Calculated properties

At the HSE06@PBE level, hexagonal Si3N4 [P6_3/m] (at 20 GPa) shows a computed E_gap of 6.03 eV. When Si3N4 (amorphous) at ambient pressure is measured, the band gap is 5.0 eV (298 K).

At the DFT-PBE level, orthorhombic Sc3CoC4 [Immm] shows a lattice parameter a of 3.427 Å, a b of 4.337 Å, a unit cell dimension c of 11.96 Å, a D_calc of 4.519 g/cc, an average distance from each atom to its closest neighbor of 1.873 Å and a minimum first-shell coordination distance d_min of Co of 2.065 Å. Experimentally, Sc3CoC4 (Immm) has a = 3.397, b = 4.374, c = 11.997 Å (orthorhombic high-temperature phase, 300 K, synchrotron powder XRD, on the paper's own axes).